Relaxed structures from a DFT study of interstitial Cr in BN (P63/mmc)

They can include metastable forms and reference structures, such as a clean host or a free molecule. Learned potentials proposed many of the starting structures, and made any amorphous part.

A periodic cell (B48CrN48, net moment 2 μB), relaxed in HSE06 with forces of up to 0.12 eV/Å left:
97
Lattice="3.7508 -6.4965 6.5286 -7.5016 0 6.5286 -5.001 -8.662 0" pbc="T T T"
B -2.492 -7.214 1.613
N -2.5 -5.775 1.612
B -1.249 -5.053 1.615
B -3.753 -5.048 1.635
N -3.754 -3.608 1.635
N -1.25 -3.61 1.637
B -3.731 -9.398 1.67
N -3.755 -7.941 1.655
B -5.013 -7.197 1.684
N -5.003 -5.754 1.666
B -2.506 -2.888 1.653
B 0.001 -2.895 1.655
N -2.519 -1.453 1.688
N -0.001 -1.444 1.715
B -1.273 -0.725 1.704
N -6.263 -7.933 1.801
B -4.992 -1.448 4.812
B -3.762 -12.265 4.888
N -5.009 -11.544 4.903
N -2.505 -11.548 4.892
B -7.503 -10.104 4.893
B -5.006 -10.102 4.912
B -2.504 -10.104 4.91
N -8.75 -9.381 4.863
N -6.254 -9.382 4.913
N -3.753 -9.383 4.916
N -1.253 -9.382 4.916
B -8.746 -7.935 4.863
B -6.251 -7.939 4.905
B -3.753 -7.941 4.917
B -1.254 -7.939 4.918
N -7.497 -7.217 4.895
N -5 -7.219 4.913
N -2.503 -7.218 4.91
N -0.002 -7.216 4.915
B -7.501 -5.775 4.892
B -5.003 -5.777 4.901
B -2.506 -5.774 4.907
B -0.011 -5.768 4.899
N -6.251 -5.057 4.892
N -3.754 -5.053 4.9
N -1.259 -5.049 4.903
N 1.229 -5.04 4.874
B -6.252 -3.617 4.866
B -3.754 -3.61 4.887
B -1.257 -3.606 4.902
N -5.002 -2.889 4.858
N -2.505 -2.885 4.898
B -6.247 -9.383 8.147
N -8.751 -7.94 8.139
N -6.25 -7.939 8.144
N -3.753 -7.937 8.141
B -7.499 -7.217 8.136
B -5.001 -7.216 8.137
B -2.502 -7.218 8.149
N -7.5 -5.774 8.138
N -4.999 -5.773 8.138
N -2.499 -5.775 8.141
B -6.249 -5.053 8.144
B -3.746 -5.054 8.142
B -3.761 -13.708 8.241
N -6.247 -12.271 8.156
N -3.751 -12.267 8.196
B -7.495 -11.55 8.151
B -4.999 -11.546 8.167
B -2.501 -11.54 8.188
N -9.982 -10.116 8.18
N -7.494 -10.107 8.151
N -4.998 -10.103 8.154
N -2.502 -10.1 8.161
B -8.742 -9.388 8.154
B -3.75 -9.379 8.153
B -1.252 -9.382 8.162
N -1.255 -7.94 8.159
B -0.007 -7.221 8.191
N -0.003 -5.775 8.19
B -1.25 -5.052 8.161
N -6.248 -3.609 8.161
N -3.744 -3.613 8.151
B -4.991 -2.892 8.165
B -7.48 -14.432 11.349
N -8.752 -13.712 11.338
N -2.489 -7.224 11.253
N -6.234 -13.703 11.366
B -8.754 -12.261 11.398
B -6.247 -12.268 11.401
N -7.503 -11.547 11.417
N -4.999 -11.548 11.419
B -7.505 -10.104 11.439
B -5 -10.109 11.418
N -6.253 -9.382 11.441
N -3.75 -9.402 11.388
B -3.74 -7.959 11.369
B -6.261 -7.943 11.441
N -4.998 -7.215 11.399
B -5.022 -5.758 11.384
Cr -3.751 -6.496 13.055

A periodic cell (B48CrN48), relaxed in HSE06:
97
Lattice="3.7508 -6.4965 6.5286 -7.5016 0 6.5286 -5.001 -8.662 0" pbc="T T T"
B -3.729 -9.396 1.637
B -5.003 -7.195 1.636
B -2.494 -7.215 1.617
N -5.002 -5.752 1.65
N -2.502 -5.775 1.614
B -1.25 -5.053 1.611
B -3.754 -5.046 1.634
N -3.754 -3.606 1.638
N -1.251 -3.609 1.618
B -2.507 -2.887 1.638
B 0 -2.895 1.621
B -1.271 -0.731 1.639
N -6.25 -7.941 1.663
N -3.756 -7.942 1.657
N -2.52 -1.453 1.658
N -0.001 -1.439 1.661
B -3.762 -12.265 4.892
N -5.01 -11.543 4.895
N -2.502 -11.549 4.908
B -7.502 -10.103 4.9
B -5.003 -10.102 4.905
B -2.503 -10.105 4.912
N -8.754 -9.383 4.898
N -6.252 -9.383 4.906
N -3.751 -9.383 4.911
N -1.251 -9.383 4.916
B -8.746 -7.936 4.884
B -6.25 -7.94 4.9
B -3.751 -7.94 4.908
B -1.251 -7.939 4.912
N -7.496 -7.218 4.886
N -5 -7.219 4.905
N -2.501 -7.219 4.904
N -0.001 -7.216 4.91
B -7.499 -5.776 4.886
B -5.001 -5.777 4.898
B -2.505 -5.774 4.901
B -0.01 -5.767 4.893
N -6.249 -5.057 4.892
N -3.753 -5.053 4.899
N -1.26 -5.049 4.895
N 1.227 -5.038 4.876
B -6.253 -3.616 4.888
B -3.754 -3.61 4.899
B -1.258 -3.605 4.897
N -5.003 -2.886 4.899
N -2.507 -2.884 4.902
B -4.995 -1.447 4.896
Cr 3.75 -6.495 6.527
N -8.753 -7.941 8.143
N -3.753 -7.938 8.149
B -7.502 -7.217 8.141
B -5.001 -7.216 8.146
N -7.501 -5.774 8.138
N -5.002 -5.774 8.142
N -2.5 -5.774 8.148
B -6.25 -5.051 8.142
B -3.75 -5.055 8.148
N -6.251 -3.607 8.146
B -3.758 -13.709 8.158
N -6.246 -12.272 8.152
N -3.749 -12.271 8.155
B -7.495 -11.551 8.157
B -4.999 -11.547 8.154
B -2.5 -11.54 8.166
N -9.98 -10.118 8.178
N -7.493 -10.108 8.158
N -5 -10.104 8.155
N -2.503 -10.099 8.162
B -8.743 -9.389 8.16
B -6.248 -9.382 8.153
B -3.752 -9.38 8.156
B -1.253 -9.381 8.167
N -6.252 -7.937 8.15
N -1.257 -7.939 8.168
B -2.503 -7.216 8.153
B -0.007 -7.221 8.17
N 0.001 -5.774 8.155
B -1.25 -5.053 8.153
N -3.743 -3.613 8.159
B -4.991 -2.892 8.161
B -7.482 -14.425 11.415
N -8.752 -13.718 11.392
N -6.233 -13.703 11.396
B -8.753 -12.262 11.432
B -6.246 -12.269 11.416
N -4.998 -11.55 11.416
N -7.502 -11.548 11.435
B -7.502 -10.103 11.443
B -4.999 -10.111 11.42
N -6.251 -9.381 11.44
N -3.751 -9.404 11.404
B -3.749 -7.962 11.418
B -6.259 -7.941 11.436
N -4.997 -7.214 11.396
N -2.503 -7.216 11.39
B -5.024 -5.76 11.416

A periodic cell (B48CrN48, charge -2, net moment 2 μB), relaxed in HSE06 with forces of up to 0.18 eV/Å left:
97
Lattice="3.7508 -6.4965 6.5286 -7.5016 0 6.5286 -5.001 -8.662 0" pbc="T T T"
B -3.769 -9.234 1.702
B -4.894 -7.311 1.718
N -4.981 -5.8 1.667
B -3.762 -5.068 1.706
B -1.253 -5.052 1.683
N -3.76 -3.62 1.651
N -1.253 -3.606 1.664
B -2.516 -2.897 1.684
B -0.001 -2.863 1.68
N -2.54 -1.467 1.728
N -6.251 -7.958 1.829
N -2.497 -5.781 1.779
N -0.012 -1.426 1.786
B -1.287 -0.74 1.778
B -2.498 -7.216 1.993
N -3.71 -7.917 2.551
B -3.744 -7.939 4.244
N -3.753 -9.396 4.681
N -5.008 -7.213 4.679
N -2.485 -7.205 4.705
B -4.99 -10.095 4.796
B -2.521 -10.1 4.795
N -6.251 -9.377 4.827
N -1.254 -9.381 4.827
B -6.235 -7.925 4.797
B -1.263 -7.929 4.819
B -5.005 -5.795 4.786
B -2.5 -5.785 4.816
N -3.753 -5.055 4.814
B -3.761 -12.265 4.883
N -5.008 -11.543 4.894
N -2.506 -11.548 4.881
B -7.497 -10.097 4.883
N -8.748 -9.38 4.912
B -8.746 -7.928 4.928
N -7.494 -7.213 4.905
N -0.002 -7.214 4.905
B -7.498 -5.775 4.897
B -0.008 -5.765 4.898
N -6.25 -5.056 4.878
N -1.256 -5.046 4.909
N 1.226 -5.038 4.872
B -6.253 -3.618 4.864
B -3.752 -3.616 4.862
B -1.253 -3.604 4.906
N -5 -2.892 4.858
N -2.504 -2.884 4.894
B -4.999 -1.444 4.864
Cr 3.665 -6.532 6.539
N -6.247 -12.273 8.136
B -4.989 -11.558 8.134
B -7.498 -11.545 8.137
N -4.998 -10.11 8.115
N -2.498 -10.122 8.119
B -6.248 -9.383 8.13
B -3.745 -9.392 8.103
B -1.256 -9.394 8.139
N -6.253 -7.936 8.125
N -3.756 -7.944 8.098
N -1.266 -7.947 8.135
B -5.001 -7.214 8.098
B -2.509 -7.219 8.114
N -5 -5.766 8.104
N -2.503 -5.771 8.113
B -1.247 -5.057 8.143
B -6.249 -5.035 8.135
B -3.75 -5.04 8.116
N -6.251 -3.591 8.148
N -3.753 -3.593 8.129
B -3.736 -13.73 8.232
N -3.743 -12.284 8.162
B -2.471 -11.58 8.153
N -10.002 -10.07 8.188
N -7.495 -10.102 8.158
B -8.757 -9.381 8.225
B -7.507 -7.213 8.187
B -0.017 -7.23 8.194
N -7.498 -5.767 8.174
N 0 -5.783 8.183
B -5.004 -2.84 8.15
N -8.754 -7.93 8.302
N -5.007 -7.223 11.342
N -2.491 -7.228 11.317
N -8.757 -13.711 11.373
B -8.758 -12.272 11.431
N -4.998 -11.548 11.437
B -7.512 -10.106 11.418
B -5 -10.111 11.414
N -6.255 -9.384 11.422
N -3.752 -9.408 11.377
B -3.738 -7.956 11.368
B -6.26 -7.94 11.413
B -5.015 -5.758 11.391
N -6.222 -13.697 11.484
B -6.246 -12.275 11.462
N -7.504 -11.548 11.452
B -7.481 -14.434 11.607

A periodic cell (B48CrN48, charge -2), relaxed in HSE06 with forces of up to 0.10 eV/Å left:
97
Lattice="3.7508 -6.4965 6.5286 -7.5016 0 6.5286 -5.001 -8.662 0" pbc="T T T"
N -4.976 -5.805 1.645
N -3.762 -3.619 1.644
N -1.254 -3.603 1.634
B -0.002 -2.861 1.63
B -3.775 -9.21 1.668
N -6.235 -7.963 1.719
B -4.866 -7.328 1.669
B -3.762 -5.068 1.694
B -1.255 -5.051 1.671
B -2.517 -2.896 1.658
N -2.538 -1.465 1.686
N -0.01 -1.419 1.723
B -1.281 -0.741 1.717
N -2.498 -5.78 1.77
B -2.504 -7.217 1.981
N -3.712 -7.918 2.561
B -3.743 -7.94 4.225
N -3.752 -9.398 4.677
N -5.007 -7.212 4.672
N -2.484 -7.204 4.699
B -4.989 -10.093 4.787
B -2.52 -10.099 4.799
N -6.252 -9.377 4.815
N -1.253 -9.381 4.829
B -6.233 -7.925 4.787
B -1.263 -7.928 4.819
B -5.003 -5.795 4.782
B -2.499 -5.784 4.81
N -3.752 -5.052 4.81
B -3.76 -12.266 4.888
N -5.006 -11.542 4.885
N -2.505 -11.548 4.901
B -7.497 -10.096 4.885
N -8.752 -9.379 4.936
B -8.746 -7.927 4.942
N -7.493 -7.214 4.892
N -0.001 -7.214 4.912
B -7.497 -5.776 4.889
B -0.007 -5.765 4.899
N -6.248 -5.057 4.877
N -1.255 -5.045 4.903
N 1.226 -5.038 4.883
B -6.253 -3.62 4.882
B -3.75 -3.614 4.87
B -1.251 -3.603 4.898
N -5.001 -2.889 4.893
N -2.502 -2.883 4.893
B -5.002 -1.444 4.943
Cr 3.701 -6.525 6.539
N -6.25 -12.274 8.131
N -3.742 -12.287 8.128
B -4.99 -11.561 8.123
B -2.466 -11.587 8.136
B -7.502 -11.545 8.141
N -5 -10.113 8.118
N -2.499 -10.125 8.12
B -6.25 -9.386 8.138
B -3.746 -9.395 8.108
B -1.259 -9.395 8.139
N -6.255 -7.938 8.133
N -3.758 -7.946 8.109
N -1.269 -7.947 8.137
B -5.004 -7.215 8.11
B -2.513 -7.218 8.118
N -5.003 -5.766 8.11
N -2.505 -5.771 8.116
N 0.002 -5.783 8.146
B -1.247 -5.057 8.131
B -6.252 -5.035 8.132
B -3.754 -5.039 8.121
N -6.254 -3.591 8.13
N -3.758 -3.592 8.135
B -5.01 -2.834 8.144
B -3.73 -13.733 8.154
N -10.007 -10.064 8.179
N -7.498 -10.103 8.164
B -8.761 -9.38 8.224
B -7.509 -7.213 8.189
B -0.016 -7.23 8.168
N -7.501 -5.767 8.171
N -8.755 -7.93 8.299
N -8.761 -13.718 11.446
N -4.998 -11.549 11.433
B -7.512 -10.106 11.426
B -4.999 -10.112 11.42
N -6.254 -9.385 11.432
N -3.751 -9.411 11.396
B -3.749 -7.961 11.443
B -6.261 -7.941 11.434
N -5.007 -7.222 11.379
N -2.507 -7.223 11.444
B -5.02 -5.762 11.449
N -6.222 -13.697 11.512
B -8.761 -12.271 11.477
B -6.245 -12.275 11.476
N -7.505 -11.55 11.471
B -7.481 -14.423 11.673

A periodic cell (B48CrN48, charge -1, net moment 1 μB), relaxed in HSE06 with forces of up to 0.15 eV/Å left:
97
Lattice="3.7508 -6.4965 6.5286 -7.5016 0 6.5286 -5.001 -8.662 0" pbc="T T T"
B -3.745 -5.059 1.647
N -3.741 -3.619 1.632
B -2.493 -2.896 1.649
B -3.749 -9.384 1.66
N -6.249 -7.945 1.679
N -3.751 -7.943 1.67
B -5 -7.22 1.661
B -2.5 -7.223 1.656
N -4.998 -5.777 1.654
N -2.495 -5.78 1.659
B -1.243 -5.058 1.663
N -1.241 -3.615 1.66
B 0.009 -2.89 1.664
N -2.492 -1.454 1.654
N 0.003 -1.446 1.669
B -1.247 -0.726 1.666
B -3.734 -12.289 4.944
N -4.984 -11.565 4.914
N -2.478 -11.567 4.934
B -7.48 -10.123 4.896
B -4.978 -10.124 4.899
B -2.475 -10.128 4.899
N -8.729 -9.402 4.901
N -6.228 -9.404 4.896
N -3.726 -9.406 4.887
N -1.223 -9.403 4.883
B -8.724 -7.953 4.931
B -6.223 -7.96 4.902
B -3.723 -7.963 4.899
B -1.223 -7.959 4.884
N -7.469 -7.239 4.918
N -4.973 -7.241 4.889
N -2.474 -7.238 4.882
N 0.026 -7.235 4.891
B -7.472 -5.797 4.912
B -4.974 -5.8 4.895
B -2.478 -5.796 4.897
B 0.021 -5.787 4.925
N -6.221 -5.08 4.9
N -3.727 -5.073 4.887
N -1.233 -5.069 4.91
B -6.229 -3.636 4.885
B -3.731 -3.629 4.888
B -1.231 -3.627 4.908
N -4.978 -2.905 4.876
N -2.481 -2.905 4.894
B -4.979 -1.46 4.886
N 1.253 -5.057 4.972
N -3.748 -7.969 7.931
N -5.004 -10.117 8.113
N -2.493 -10.118 8.108
B -6.255 -9.389 8.134
B -3.749 -9.392 8.051
B -1.242 -9.391 8.133
N -6.266 -7.956 8.142
N -1.229 -7.96 8.146
B -4.995 -7.243 8.149
N -4.994 -5.785 8.136
N -2.503 -5.786 8.129
B -3.751 -13.723 8.198
N -6.252 -12.278 8.187
N -3.751 -12.28 8.177
B -5.002 -11.555 8.162
B -2.5 -11.553 8.156
B -7.505 -11.549 8.162
N -10.003 -10.102 8.173
N -7.505 -10.108 8.154
B -8.751 -9.384 8.167
N -8.755 -7.943 8.175
B -7.498 -7.229 8.175
B -2.502 -7.244 8.159
B 0.004 -7.23 8.181
N -7.497 -5.78 8.198
N -0.001 -5.782 8.206
B -6.245 -5.061 8.196
B -1.253 -5.061 8.198
B -3.748 -5.039 8.194
N -6.246 -3.615 8.193
N -3.751 -3.586 8.15
B -4.996 -2.883 8.171
Cr -3.739 -6.455 9.823
N -4.969 -11.57 11.444
B -7.473 -10.125 11.42
B -4.97 -10.13 11.417
N -6.223 -9.401 11.403
N -3.723 -9.428 11.412
B -6.224 -7.957 11.41
B -3.726 -7.976 11.385
B -7.471 -14.437 11.484
N -6.204 -13.721 11.503
B -8.726 -12.288 11.505
B -6.218 -12.29 11.472
N -7.471 -11.565 11.459
N -4.973 -7.23 11.477
N -2.479 -7.231 11.471
B -4.981 -5.774 11.483
N -8.726 -13.72 11.635

A periodic cell (B48CrN48, charge -1, net moment 3 μB), relaxed in HSE06 with forces of up to 0.10 eV/Å left:
97
Lattice="3.7508 -6.4965 6.5286 -7.5016 0 6.5286 -5.001 -8.662 0" pbc="T T T"
B -1.248 -5.063 1.649
N -3.744 -3.622 1.644
B -3.749 -9.39 1.661
N -6.247 -7.949 1.673
N -3.751 -7.948 1.67
B -4.999 -7.225 1.664
B -2.501 -7.227 1.655
N -5 -5.782 1.657
N -2.5 -5.784 1.659
B -3.748 -5.062 1.654
N -1.245 -3.62 1.656
B -2.495 -2.899 1.654
B 0.005 -2.895 1.653
N -2.493 -1.457 1.66
N 0.003 -1.451 1.672
B -1.247 -0.731 1.666
B -3.734 -12.29 4.938
N -4.981 -11.561 4.907
N -2.478 -11.567 4.938
B -7.476 -10.119 4.903
B -4.976 -10.121 4.895
B -2.476 -10.128 4.905
N -8.722 -9.399 4.93
N -6.224 -9.398 4.893
N -3.724 -9.401 4.889
N -1.226 -9.403 4.901
B -8.722 -7.951 4.938
B -6.223 -7.955 4.897
B -3.725 -7.958 4.886
B -1.226 -7.958 4.898
N -7.47 -7.234 4.913
N -4.973 -7.235 4.88
N -2.477 -7.235 4.878
N 0.02 -7.235 4.919
B -7.473 -5.792 4.909
B -4.975 -5.793 4.887
B -2.476 -5.791 4.886
B 0.02 -5.787 4.927
N -6.223 -5.074 4.894
N -3.726 -5.071 4.877
N -1.231 -5.065 4.896
B -6.228 -3.632 4.92
B -3.727 -3.627 4.896
B -1.229 -3.623 4.899
N -4.975 -2.909 4.917
N -2.478 -2.901 4.895
N 1.254 -5.059 4.968
B -4.971 -1.464 4.972
N -6.216 -0.752 5.075
N -3.749 -7.958 7.978
N -5.007 -5.774 8.003
N -2.487 -5.774 8
N -6.248 -12.274 8.146
B -7.503 -11.549 8.137
N -5 -10.112 8.133
N -2.495 -10.115 8.134
B -6.255 -9.388 8.134
B -3.747 -9.39 8.079
B -1.242 -9.391 8.142
N -6.266 -7.955 8.11
N -1.229 -7.958 8.121
B -7.502 -7.231 8.147
B -5.009 -7.228 8.082
B -2.487 -7.229 8.088
B -6.252 -5.059 8.107
B -1.244 -5.057 8.109
B -3.747 -5.04 8.093
N -3.749 -3.588 8.108
B -4.996 -2.886 8.149
B -3.748 -13.723 8.181
N -3.748 -12.279 8.173
B -4.999 -11.553 8.157
B -2.499 -11.554 8.168
N -10.002 -10.106 8.179
N -7.503 -10.108 8.152
B -8.752 -9.388 8.168
N -8.755 -7.946 8.169
B 0.007 -7.231 8.159
N -7.503 -5.784 8.154
N 0.006 -5.784 8.164
N -6.248 -3.614 8.157
Cr -3.733 -6.446 9.805
B -7.477 -10.129 11.443
B -7.464 -14.45 11.517
N -6.206 -13.723 11.505
B -8.728 -12.292 11.52
B -6.219 -12.291 11.473
N -7.476 -11.57 11.467
N -4.971 -11.569 11.45
B -4.972 -10.129 11.46
N -6.228 -9.408 11.455
N -3.725 -9.422 11.482
B -6.23 -7.963 11.501
B -3.725 -7.973 11.525
B -4.989 -5.789 11.514
N -8.728 -13.727 11.627
N -4.986 -7.249 11.606

A periodic cell (B48CrN48, charge +1, net moment 1 μB), relaxed in HSE06 with forces of up to 0.13 eV/Å left:
97
Lattice="3.7508 -6.4965 6.5286 -7.5016 0 6.5286 -5.001 -8.662 0" pbc="T T T"
B -3.789 -9.389 1.633
N -6.275 -7.954 1.633
N -3.774 -7.955 1.633
B -5.027 -7.231 1.633
B -2.528 -7.221 1.606
N -5.026 -5.789 1.624
N -2.527 -5.783 1.606
B -3.778 -5.065 1.623
B -1.277 -5.062 1.604
N -3.776 -3.623 1.621
N -1.282 -3.621 1.61
B -2.529 -2.897 1.621
B -0.036 -2.902 1.608
N -2.525 -1.454 1.629
N -0.023 -1.456 1.635
B -1.277 -0.734 1.634
B -3.784 -12.276 4.879
N -5.018 -11.545 4.876
N -2.512 -11.543 4.906
B -7.52 -10.101 4.881
B -5.03 -10.098 4.897
B -2.55 -10.085 4.938
N -8.769 -9.38 4.888
N -6.273 -9.376 4.893
N -3.786 -9.369 4.924
N -1.269 -9.388 4.899
B -8.766 -7.938 4.879
B -6.27 -7.932 4.887
B -3.776 -7.927 4.898
B -1.27 -7.92 4.875
N -7.52 -7.213 4.878
N -5.021 -7.209 4.891
N -2.517 -7.214 4.876
N -0.02 -7.214 4.875
B -7.515 -5.771 4.876
B -5.021 -5.767 4.882
B -2.52 -5.767 4.872
B -0.022 -5.769 4.871
N -6.269 -5.046 4.88
N -3.768 -5.048 4.882
N -1.268 -5.048 4.868
N 1.232 -5.048 4.878
B -6.266 -3.604 4.888
B -3.767 -3.606 4.879
B -1.271 -3.605 4.873
N -5.015 -2.884 4.89
N -2.517 -2.883 4.883
B -5.016 -1.443 4.888
N -6.256 -12.294 8.119
B -7.493 -11.58 8.101
B -5.012 -11.565 8.146
N -10.017 -10.122 8.138
N -7.53 -10.122 8.135
B -8.774 -9.361 8.097
N -8.775 -7.932 8.109
B -7.522 -7.223 8.133
N -7.527 -5.786 8.135
B -6.28 -5.07 8.137
B -1.266 -5.074 8.144
N -6.293 -3.63 8.115
N -3.774 -3.613 8.141
B -5.055 -2.917 8.103
B -3.773 -13.73 8.155
N -3.768 -12.286 8.15
B -2.521 -11.56 8.161
N -5.024 -10.119 8.168
N -2.524 -10.117 8.16
B -6.258 -9.388 8.163
B -3.771 -9.396 8.17
B -1.273 -9.396 8.163
N -6.273 -7.954 8.163
N -3.775 -7.953 8.175
N -1.277 -7.954 8.16
B -5.021 -7.231 8.171
B -2.524 -7.233 8.171
B -0.025 -7.234 8.159
N -5.023 -5.786 8.165
N -2.526 -5.787 8.167
N -0.021 -5.792 8.152
B -3.774 -5.081 8.166
Cr -8.767 -10.834 9.784
B -7.515 -14.443 11.434
N -6.268 -13.71 11.407
B -6.254 -12.276 11.405
N -7.526 -11.543 11.43
N -5.019 -11.547 11.402
B -5.009 -10.101 11.428
N -3.765 -9.38 11.427
B -6.266 -7.932 11.431
B -3.766 -7.938 11.434
N -5.018 -7.217 11.433
N -2.514 -7.219 11.433
B -5.021 -5.78 11.435
N -8.769 -13.732 11.46
B -8.77 -12.303 11.472
B -7.49 -10.085 11.466
N -6.252 -9.371 11.451

A periodic cell (B48CrN48, charge +3, net moment 3 μB), relaxed in DD-RSH-CAM with forces of up to 0.11 eV/Å left:
97
Lattice="3.7508 -6.4965 6.5286 -7.5016 0 6.5286 -5.001 -8.662 0" pbc="T T T"
N -6.231 -7.951 1.588
N -3.77 -7.951 1.591
B -2.466 -7.201 1.604
N -2.5 -5.777 1.625
B -1.242 -5.057 1.617
N -1.248 -3.608 1.625
B 0.001 -2.923 1.602
N 0.001 -1.419 1.589
N -5.001 -5.764 1.742
B -3.74 -5.042 1.685
N -3.749 -3.609 1.675
B -2.504 -2.9 1.685
N -2.51 -1.448 1.745
B -3.701 -9.411 1.791
B -5 -7.164 1.793
B -1.297 -0.748 1.793
B -8.734 -7.942 4.844
N 1.237 -5.045 4.787
B -6.241 -3.624 4.847
B -3.759 -12.254 4.855
N -2.499 -11.55 4.904
N -5.001 -11.545 4.875
B -7.496 -10.112 4.898
B -5.001 -10.103 4.892
B -2.502 -10.098 4.908
N -8.754 -9.383 4.899
N -6.251 -9.384 4.868
N -3.75 -9.382 4.875
N -1.253 -9.382 4.922
B -6.248 -7.94 4.882
B -3.752 -7.937 4.897
B -1.26 -7.94 4.912
N -7.499 -7.217 4.856
N -5.001 -7.216 4.866
N -2.503 -7.219 4.898
N 0.001 -7.217 4.905
B -7.502 -5.773 4.853
B -4.997 -5.772 4.887
B -2.503 -5.776 4.901
B -0.022 -5.775 4.855
N -6.252 -5.055 4.866
N -3.749 -5.052 4.903
N -1.254 -5.051 4.885
B -3.745 -3.614 4.909
B -1.252 -3.608 4.89
N -5.003 -2.884 4.905
N -2.501 -2.888 4.906
B -4.97 -1.462 4.923
Cr 3.75 -6.495 6.527
B -3.784 -13.694 8.13
N -6.251 -12.269 8.148
N -3.75 -12.272 8.149
B -5.008 -11.541 8.145
N -8.752 -7.939 8.149
B -7.492 -7.216 8.141
N -7.501 -5.774 8.132
B -6.251 -5.06 8.146
N -6.253 -3.608 8.149
B -7.5 -11.549 8.164
B -2.511 -11.534 8.206
N -7.5 -10.105 8.169
N -5.002 -10.103 8.151
N -2.501 -10.104 8.188
B -8.731 -9.381 8.199
B -6.25 -9.382 8.152
B -3.754 -9.383 8.168
B -1.252 -9.382 8.201
N -6.25 -7.939 8.155
N -3.754 -7.939 8.188
N -1.253 -7.938 8.198
B -5.003 -7.218 8.157
B -2.505 -7.218 8.172
B -0.018 -7.214 8.21
N -5.001 -5.773 8.179
N -2.501 -5.775 8.186
N 0 -5.773 8.155
B -3.75 -5.052 8.162
B -1.258 -5.044 8.156
N -3.752 -3.61 8.179
B -4.994 -2.902 8.199
N -9.991 -10.111 8.266
B -7.456 -14.408 11.26
N -6.242 -13.71 11.309
N -3.751 -9.393 11.311
B -3.753 -7.993 11.26
B -5.053 -5.745 11.262
B -6.249 -12.257 11.368
N -7.504 -11.548 11.428
N -5.006 -11.547 11.379
B -7.512 -10.098 11.437
B -5.012 -10.114 11.368
N -6.253 -9.381 11.428
B -6.286 -7.956 11.449
N -8.754 -13.738 11.465
B -8.753 -12.234 11.452
N -4.983 -7.205 11.463
N -2.522 -7.205 11.465

A periodic cell (B48CrN48, charge +2, net moment 4 μB), relaxed in DD-RSH-CAM with forces of up to 0.11 eV/Å left:
97
Lattice="3.7508 -6.4965 6.5286 -7.5016 0 6.5286 -5.001 -8.662 0" pbc="T T T"
N -6.234 -7.946 1.722
N -2.497 -5.772 1.722
B -1.246 -5.052 1.659
B -3.742 -5.045 1.741
N -3.751 -3.609 1.689
N -1.248 -3.603 1.659
B -2.505 -2.896 1.706
B 0.002 -2.907 1.656
N 0.004 -1.421 1.7
B -2.475 -7.204 1.777
N -5 -5.765 1.791
N -2.508 -1.447 1.763
B -3.708 -9.392 1.891
N -3.744 -7.936 1.869
B -4.988 -7.179 1.897
B -1.287 -0.74 1.851
B -8.74 -7.938 4.84
N -0.003 -7.218 4.821
B -0.015 -5.775 4.813
N 1.24 -5.047 4.75
B -6.245 -3.615 4.83
B -3.757 -12.261 4.852
N -2.499 -11.551 4.895
N -5 -11.545 4.899
B -7.499 -10.107 4.912
B -4.999 -10.102 4.932
B -2.498 -10.101 4.923
N -8.755 -9.381 4.88
N -6.25 -9.381 4.913
N -3.747 -9.382 4.927
N -1.249 -9.384 4.908
B -6.248 -7.937 4.924
B -3.748 -7.936 4.94
B -1.255 -7.94 4.893
N -7.499 -7.216 4.882
N -4.999 -7.215 4.924
N -2.499 -7.216 4.926
B -7.5 -5.772 4.866
B -4.997 -5.769 4.92
B -2.501 -5.773 4.918
N -6.25 -5.05 4.885
N -1.251 -5.05 4.887
N -3.748 -5.047 4.926
B -3.745 -3.608 4.912
B -1.25 -3.608 4.905
N -5.002 -2.882 4.876
N -2.498 -2.884 4.918
B -4.984 -1.454 4.855
Cr 3.75 -6.496 6.527
N -6.255 -12.273 8.136
B -7.503 -11.549 8.149
B -5.008 -11.548 8.142
N -5.004 -10.109 8.127
B -6.252 -9.384 8.135
B -3.756 -9.387 8.133
N -6.254 -7.94 8.127
N -3.754 -7.942 8.129
B -5.005 -7.22 8.114
B -2.505 -7.219 8.13
N -7.504 -5.773 8.145
N -5.005 -5.774 8.126
N -2.503 -5.775 8.141
B -6.255 -5.056 8.131
B -3.754 -5.054 8.121
B -1.254 -5.05 8.142
B -3.769 -13.702 8.199
N -3.751 -12.274 8.178
B -2.507 -11.541 8.224
N -7.502 -10.106 8.166
N -2.502 -10.106 8.169
B -8.738 -9.381 8.241
B -1.253 -9.384 8.188
N -8.75 -7.938 8.232
N -1.254 -7.94 8.172
B -7.498 -7.217 8.161
B -0.013 -7.218 8.215
N 0.002 -5.776 8.175
N -6.253 -3.605 8.158
N -3.753 -3.612 8.154
B -4.996 -2.895 8.201
N -9.993 -10.109 8.303
B -7.466 -14.416 11.203
B -3.765 -7.978 11.156
N -5.009 -7.22 11.184
B -5.045 -5.765 11.163
N -6.245 -13.709 11.292
B -6.248 -12.26 11.348
B -5.01 -10.112 11.313
N -6.256 -9.385 11.331
N -3.752 -9.391 11.263
B -6.277 -7.952 11.276
N -2.519 -7.211 11.332
N -8.757 -13.735 11.354
B -8.755 -12.25 11.398
N -7.505 -11.553 11.395
N -5.002 -11.547 11.365
B -7.507 -10.104 11.394
